tetragonal Nb3Au2 (#139), (001) biaxial strain, ε = -0.5%
functional: PET-OMAD-S (machine-learned potential)
cell volume per atom: 17.2 Å³ per atom
lab value: unstrained Nb3Au2 (I4/mmm): volume = 17.34 Å³/atom (diffraction)

monoclinic CH8AsN3O4 (#14), pressure: 4 GPa
functional: rVV10
cell volume per atom: 8.2 Å³ per atom
lab value: CH8AsN3O4 (P21/c) at ambient pressure: volume = 9.58 Å³/atom (295 K, diffraction)

tetragonal Fe2AlSi (#123)
functional: MACE-MPA-0 (machine-learned potential)
cell volume per atom: 10.9 Å³ per atom

BeMn3Te4 (P-4m2)
functional: DFT (r2SCAN)
cell volume per atom: 29.2 Å³ per atom

monoclinic Ga6AlN2Sb5 (#8)
functional: DFT (PBEsol)
cell volume per atom: 22.4 Å³ per atom

Sr4RhAg3 (R-3m)
functional: DFT (r2SCAN)
cell volume per atom: 27.8 Å³ per atom

tetragonal niobium phosphide (#109)
functional: rev-vdW-DF2
cell volume per atom: 16.1 Å³ per atom

orthorhombic perovskite YbGaO3
functional: DFT (PBEsol)
cell volume per atom: 10.8 Å³ per atom

Fe4CoNi2 (Fmm2), +2% biaxial strain in the (001) plane
functional: DFT (r2SCAN)
cell volume per atom: 11.6 Å³ per atom

rhombohedral VPt2Al4 (#166), uniaxial strain ∥ [1-100]: +2%
functional: SevenNet-l3i5 (machine-learned potential)
remark: not the ground state
cell volume per atom: 15.6 Å³ per atom

La2Pt8NiPd (P-6m2)
functional: DFT (r2SCAN)
cell volume per atom: 18.2 Å³ per atom

trigonal Hg3ZnS2Te2 (#156), (0001) biaxial strain, ε = +2.4%
functional: DFT (PBEsol)
cell volume per atom: 29.1 Å³ per atom